First-principles data

compound; space group; case; method; remark; result; lab value
Zr2Ga; P63/mmc; (11-20) surface, 9.6 Å film; HSE12s; -; calculated band gap Eg 0.0 eV; bulk Zr2Ga (C16, I4/mcm): band gap 0 eV (a metal, no gap)
Sr2MoAlO6; Fm-3m; neutral aluminum vacancy defect, 40-atom cell, μi = μi(pure element); LDA; doubtful: it includes the strain energy of another functional's geometry; formation energy 5.7 eV; -
Pd6Sn2Si; P-62m; (10-10) surface, 12.0 Å film; r²SCAN; -; surface formation energy 1.3 J m⁻²; -
B2 FeSi; -; -; r2SCAN+SOC; -; DOS within ~0.4 eV of EF 0.493 states/eV per atom; -
La2Pd3ZnSn4; C222; -; GGA-PBEsol; -; "lattice parameter a 6.353 Å; length of lattice vector b 6.365 Å; lattice parameter c 10.96 Å"; -
TaWReS6; Cm; two-dimensional crystal, 3-layer slab; HSE12s+SOC; -; calculated minimum direct energy gap 1.391 eV; -
Pb7S5SeTe; Imm2; neutral Pb vacancy (site 2 of 7), 28-atom cell, from the pure elements; SevenNet-l3i5 (machine-learned potential); -; formation energy 1.3 eV; -
HfCo2; Fd-3m; substitutional molybdenum impurity at the cobalt site, 1 in every 16 substituted; LDA; doubtful: it includes the strain energy of another functional's geometry; ΔE_sub 0.7 eV; -
BaLaPt8B2; P6/mmm; neutral Pt vacancy (6-fold site), 36-atom cell; r²SCAN; -; "average outward displacement of the defect's nearest neighbors 0.015 Å; largest atomic shift in the host crystal 0.131 Å"; -
Cd3Zn2Te3Se2; Cm; -; GGA-PBEsol; -; "VRH shear modulus G 17.90 GPa; Hill-averaged Young's modulus 47.80 GPa; frequency of the highest optical mode at Γ in the computed cell 199.8 cm^-1; excess enthalpy over a mechanical mixture of Cm Cd3Zn2Se5 and Cm Cd3Zn2Te5 13.47 meV per atom; polycrystalline Poisson's ratio ν (Hill average) 0.335; polycrystalline longitudinal sound velocity 3.537 km s⁻¹"; -
monoclinic ZrO2; P21/c; -; HISS; -; "calculated widest band gap in the vicinity of the Fermi level 6.153 eV; calculated occupied-unoccupied gap 6.153 eV"; band gap 5.5 eV
TaNbCrRu(110) surface; P4mm; 10.9 Å thin film; WC; -; workfunction 4.6 eV; -